Computed values

| compound | symmetry | system | theory | volume per atom [Å^3/atom] | experimental value |
|---|---|---|---|---|---|
| orthorhombic Sc2GaAlN4 | Imm2 | - | PBEsol | 10.2 | - |
| monoclinic Mo4Se5Te3 | Pm | -1.5% equibiaxial strain in (001) | r2SCAN+D3(BJ)-ATM | 22.3 | - |
| rhombohedral SnGeSeTe | R3m | - | rVV10 | 29.3 | - |
| Au2In | P63/mmc | - | PBEsol | 18.5 | - |
| orthorhombic CsAuO2 | Cmcm | - | PBEsol | 24.0 | - |
| tetragonal InGaN2 | P-4m2 | - | RPBE | 14.3 | - |
| AsSbSeTe2 | Cm | - | PBE+D3(BJ) | 27.3 | - |
| rhombohedral B4AlNP4 | R3m | - | SevenNet-0 (machine-learned potential) | 11.5 | - |
| rhombohedral InAlPSb | R3m | +1% equibiaxial strain in (0001) | PBE | 28.6 | - |
| trigonal Ta3Mo3C4 | P3m1 | -0.8% equibiaxial strain in (0001) | PBE | 12.2 | - |
| hexagonal LiCuS | P6_3/mmc | +3% equibiaxial strain in (0001) | PBE+D3 | 14.8 | - |
| monoclinic Ru2NbVN4 | Cm | -1.2% equibiaxial strain in (001) | PBE | 9.9 | - |
| tetragonal Hf2VCo | P4/mmm | - | MACE-MPA-0 (machine-learned potential) | 16.8 | - |
| orthorhombic HfSnO4 | Pmma | -3% equibiaxial strain in (100) | r2SCAN+D3(BJ)-ATM | 19.5 | - |
| LiNbO3-type zinc metagermanate | R3c | -1% equibiaxial strain in (0001) | PET-MAD-S 1.6 (machine-learned potential) | 9.4 | - |
| Y2PtZn | P4/mmm | - | SevenNet-l3i5 (machine-learned potential) | 22.4 | - |
| rhombohedral HgPbSTe | R3m | external pressure of 2 GPa | LDA | 30.8 | - |
| cubic LiNiGa2 | Fm-3m | - | PBE | 13.1 | - |
| cubic PTO | - | initial space group: Pm-3m | vdW-DF-C09 | 12.2 | PbTiO3 (P4mm): volume = 12.62 Å³/atom (298 K, diffraction) |
| hexagonal Ge3Si | P-6m2 | - | r2SCAN | 22.0 | - |
| monoclinic Sn3GeSe8 | P2/m | - | PBE+D3(BJ) | 24.7 | - |
| tetragonal Ba3Sc2S6 | I4/mmm | - | PET-OMAD-S (machine-learned potential) | 26.8 | - |
| tetragonal HfGeO4 (hafnium germanate) | P-4m2 | external pressure of 20 GPa | PET-OMAD-S (machine-learned potential) | 9.5 | HfGeO4 (I41/a) at ambient pressure: volume = 10.34 Å³/atom (diffraction) |
| tetragonal HfTiVN3 | I4mm | -1.2% equibiaxial strain in (001) | MACE-MPA-0 (machine-learned potential) | 10.1 | - |
| orthorhombic Ti2NbMoSi4 | Pmm2 | - | vdW-DF-cx | 14.9 | - |
| hexagonal Li9Sn4 | P6_3/mmc | -0.8% equibiaxial strain in (0001) | PBE | 18.9 | - |
| Pb3STe2 | I4/mmm | - | PBEsol | 31.0 | - |
| orthorhombic SrNbO3 | Imma | - | PBEsol | 12.9 | SrNbO3 (Pnma): volume = 13.07 Å³/atom (diffraction) |
| orthorhombic Fe2PtNi5 | Pmmm | - | PBE | 11.8 | - |
| hexagonal SiO2 (silica) | P6_322 | +2.4% equibiaxial strain in (10-10) | Vashishta (force field) | 15.7 | unstrained SiO2 (P3221): volume = 12.56 Å³/atom (diffraction) |
| zinc-blende cadmium selenide | - | - | r2SCAN | 28.9 | CdSe (P63mc): volume = 28.05 Å³/atom (diffraction) |
| trigonal CrNiTe2 | P-3m1 | - | SevenNet-0 (machine-learned potential) | 20.3 | - |